Simulation summary

| Formula | Symmetry | System | Theory | Remark | Result | observed |
|---|---|---|---|---|---|---|
| MgZnAs2 | P21/c | - | HSE06 | - | calculated lowest direct bandgap 1.58 eV; calculated electronic band gap E_g with SOC included 1.25 eV | - |
| (01-11)-oriented trigonal RuIr2Zn9 surface | P-3m1, No. 164 | - | r²SCAN | - | E_vac − E_F 4.24 eV | - |
| monoclinic Ni(HCO3)2 | P21/c, No. 14 | neutral vacant O site | r2SCAN+U | - | change in total supercell magnetisation on introducing a vacancy 0.00 Bohr magnetons | - |
| NiPt3 | P-3m1 | - | r²SCAN | - | bulk modulus 242 GPa | - |
| tetragonal GaCr8Te16 | P-4m2, No. 115 | - | r2SCAN+rVV10 | - | magnetic moment 0.85 μB per atom | - |
| (100)-oriented orthorhombic Ga(OH)2F surface | P212121, No. 19 | against: InP | band alignment (HSE06, as a correction to r2SCAN+rVV10) | about 0.6 eV less on a face of like energy | HSE06 conduction band offset relative to InP for the most stable surface 0.74 eV; barrier height min(Φ_e, Φ_h) from InP at the HSE06 level 0.74 eV | - |
| Zn4TiGe2SiN8 | P2 | gap: HSE06, wavelength: 589, thickness: 500 | r2SCAN with independent particles and HSE06's gap, at 589 nm | - | n at 589 nm (for ħω < direct E_g) 2.40; Δn at 589 nm (for hν < direct E_g) 0.034 | - |
| trigonal Mg2Hf2C | P-3m1, No. 164 | - | r²SCAN | - | formation energy -0.45 eV per atom | - |
| ilmenite NaBiO3 | R-3 | - | HSE06 | - | calculated band gap E_g 2.65 eV | optical gap = 2.6 eV (at an unstated temperature) |
| (111)-oriented cubic Ni9Cu3Zn4N4 surface | Pm-3m, No. 221 | spin-restricted | r²SCAN | - | γ_surf 1.62 J/m^2 | - |
| rhombohedral Sr4Th3Sn2As8 | R-3m, No. 166 | - | r2SCAN+rVV10 | - | formation energy -1.33 eV per atom | - |
| (110)-oriented triclinic Zn3(BO3)2 surface | P-1, No. 2 | against: CdTe | HSE06, as a correction to r2SCAN+rVV10 | - | ionization energy I from DFT-HSE06 8.03 eV; HSE06 electron affinity 3.11 eV | - |
| Ni6RhZn3Ga2 | P1 | - | r²SCAN | - | volume per atom 11.8 Å³ per atom | - |
| orthorhombic TaO2(NO3) | Immm, No. 71 | - | HSE06 | - | calculated lowest direct bandgap 4.52 eV; calculated electronic band gap E_g with SOC included 4.51 eV; ρ 3.47 g/cm^3; energy above the lowest-energy combination of other phases 75 meV/atom | - |
| monoclinic LaYCu6Ga4Rh4O24 | P2/m, No. 10 | neutral vacant Cu site, Cu-rich | r²SCAN | - | formation enthalpy 3.33 eV | - |
| tetragonal Co2CuAl | I4/mmm, No. 139 | - | r²SCAN | the magnetic order is undecided | magnetic moment 0.72 μB per atom | - |